First-principles data

galena (lead(II) sulfide) (Fm-3m)
functional: DFT-PBEsol
shear modulus (Hill average): 33.17 GPa
Young's modulus (Hill average): 84.10 GPa
elastic constant C11: 149.0 GPa
elastic constant C12: 15.96 GPa
elastic constant C44: 19.98 GPa
experiment: shear modulus 31.9 GPa (galena, 298 K, Voigt-Reuss-Hill average), Young's modulus 83.3 GPa (galena), C11 124 GPa (galena, 298 K), C12 28.9 GPa (galena, 298 K), C44 25 GPa (galena, single crystal, 298 K)

arsenopyrite (iron sulfarsenide), +2.25% shear strain between [100] and [010]
functional: DFT-PBEsol
mean distance to the nearest neighbour: 2.223 Å
shortest distance from S to its first shell of neighbours: 2.150 Å
longest distance from S to its first shell of neighbours: 2.403 Å

CrO6Te (Pm)
functional: DFT-PBE
remark: doubtful: it includes the strain energy of another functional's geometry
formation energy: -0.80 eV/atom

Ba$_2$CdB$_6$O$_{12}$ (R-3)
functional: DFT-PBE
formation energy: -2.51 eV/atom

LiNbO3 (P4/mbm)
functional: HSE06@PBE
calculated smallest direct gap: 4.003 eV
experiment: LiNbO3 (R3c): smallest direct gap 3.9 eV (single crystal, 298 K, direct transition)

TaZrN$_2$ (P-6m2)
functional: PET-MAD-S 1.6 (machine-learned potential)
lowest optical phonon at the zone centre (negative if imaginary): 152.9 cm⁻¹

GaB$_2$N$_2$P (Cm)
functional: rev-vdW-DF2
lattice constant a: 14.69 Å
lattice constant b: 2.948 Å
lattice constant c: 8.415 Å
density: 3.222 g/cm³
mean distance to the nearest neighbour: 1.550 Å
β of the conventional cell: 121.7 °

CdI2-type hafnium diselenide, +1.5% biaxial strain in the (0001) plane
functional: DFT-PBE
calculated band gap: 0.29 eV
experiment: unstrained HfSe2 (1T octahedral layered, P-3m1): band gap 1.13 eV

skutterudite rhodium triantimonide
functional: DFT-PBEsol
longitudinal speed of sound in a polycrystal: 4.725 km/s
transverse speed of sound in a polycrystal: 2.679 km/s
elastic Debye temperature: 304.5 K

Mg$_2$BiVN$_4$ (I-4m2)
functional: DFT-PBEsol
density of states at the Fermi level: 0.455 states/eV per atom
spin polarisation near the Fermi level: 62.37 %
largest spin moment on one atom: 1.002 μB

In5GaP6 (Pm), -1.5% uniaxial strain along [010]
functional: DFT (LDA)
calculated smallest direct gap: 0.569 eV

InPO$_4$ (indium(III) phosphate) (Pnma), -2.4% uniaxial strain along [010]
functional: DFT (LDA)
calculated smallest direct gap: 3.180 eV